At the r2SCAN level, Zn5Ga12O2N14 (Pm) shows a volume per atom of 12.1 A^3/atom.

At the r2SCAN level, BeO (P42/mnm) shows a volume per atom of 7.1 A^3/atom. Measurements on it find a volume of 6.97 Å³/atom (diffraction).